tetragonal ZrSc2Cd [P4/mmm, #123] (+0.75% biaxial strain parallel to (001)) was studied in N12, where its electronic DOS in a window of about ±0.2 eV centered on the Fermi energy equals 1.100 states/eV per atom, its ⟨v_F⟩ equals 2.153 10⁵ m/s, its total energy per atom referenced to zero strain equals 0.340 meV atom⁻¹ and its average in-plane stress (tensile positive) equals 0.544 GPa. cubic Zn3CuBa [Pm-3m, #221] was studied in MACE-MPA-0 (machine-learned potential), where its cell volume per atom equals 23.0 A^3/atom. Within HSE06 hybrid DFT, tetragonal Ni2LaO4 [I41/a, #88] is found to have an electronic DOS in a window of about ±0.4 eV centered on the Fermi energy of 0.081 states/eV per atom, a spin polarization P close to the Fermi level of -100 % and a largest on-site spin moment of 0.516 μ_B. Within MACE-MPA-0 (machine-learned potential), trigonal V5Nb [P-3m1, #164] (ε_[0001] = +1%, uniaxial) is found to have a cell volume per atom of 14.2 A^3/atom. Pb4CdTe5 [C2/m] was studied in r2SCAN meta-GGA, where its electron band mass equals 0.15 m_0. Within r2SCAN meta-GGA, hexagonal Co3Mn [P63/mmc, #194] (-1% biaxial strain parallel to (0001)) is found to have an electronic DOS in a window of about ±0.2 eV centered on the Fermi energy of 0.855 states/eV per atom, a spin polarization P close to the Fermi level of -65.89 % and a largest on-site spin moment of 3.436 μ_B. Experimentally, unstrained Co0.75Mn0.25 (alloy, Fm-3m) has an ordered moment of 0.6 μB (for Co, average moment). tetragonal MnCuSrGe2 [I-4m2, #119] was studied in DFT (PBEsol), where its bulk modulus equals 75 GPa. trigonal ReK2F6 [P-3m1, #164] was studied in SevenNet-0+D3(BJ) (machine-learned potential), where its G_Hill equals 13.19 GPa, its Hill-averaged Young's modulus equals 34.80 GPa, its elastic stiffness coefficient c11 equals 56.78 GPa, its elastic stiffness coefficient c12 equals 24.65 GPa, its elastic stiffness coefficient c13 equals 21.53 GPa and its elastic stiffness coefficient c33 equals 43.13 GPa. tetragonal BiLa4SbS4 [P4/mmm, #123] was studied in DFT (PBEsol) (remark: without LO-TO splitting), where its highest-frequency Γ mode without LO–TO splitting equals 308 cm-1. Within HSE06 hybrid DFT, monoclinic AuPTe [Cm, #8] (ε_[010] = -1.2%, uniaxial) (remark: doubtful) is found to have a ⟨v_F⟩ of 7.844 10⁵ m/s. Within HSE06+D3, monoclinic C10H4N4S4 [P21/c, #14] is found to have a lattice parameter a of 5.851 Å, a length of lattice vector b of 5.843 Å, a c-axis lattice parameter of 17.64 Å, a D_calc of 1.730 g/cm3, an average distance from each atom to its closest neighbor of 1.302 Å and a cell angle beta (conventional cell) of 101.1 °. When it is measured, a = 5.814, b = 5.81, c = 17.366 Å (single crystal, 291 K, single-crystal X-ray diffraction, on the paper's own axes). TiZr3S4Se4 [P3m1] (-1% uniaxial strain along [1-100]) was studied in HSE06+D3, where its cell volume per atom equals 23.4 A^3/atom.